Simulation summary

[TASK] CsLiTeBr4Cl2 [No. 5], P = 4 GPa: computed bandgap energy = 3.1 eV
[HSEsol] chalcopyrite silver aluminum ditelluride, -1.5% isotropic strain within the (100) plane: computed bandgap energy = 2.0 eV [measured: unstrained AgAlTe2 (I-42d): band gap 2.3 eV]
[r2SCAN meta-GGA] zirconium dialuminide [No. 141]: computed bandgap energy = 0.0 eV [measured: ZrAl2 (P63/mmc): band gap 0 eV (a metal, no gap)]
[HISS] LuAgP2 [P4/nmm], on the lattice of LuCuP2: computed bandgap energy = 0.0 eV
[RS-DDH] BaPb2Te2Se [No. 71], in the SrPb2Te2Se lattice: computed bandgap energy = 1.5 eV
[optB88-vdW] ordered ZnGa0.5In0.5 [No. 51], in the Zn2GaAl lattice: computed bandgap energy = 0.0 eV
[MS-PBEl] CsCo2Se2 [I4/mmm] (remark: doubtful: it relaxed to a cell whose proportions differ from the given one's by over 8%): computed bandgap energy = 0.0 eV
[GW (G0W0@r²SCAN)] YAuOS [No. 67]: computed bandgap energy = 0.9 eV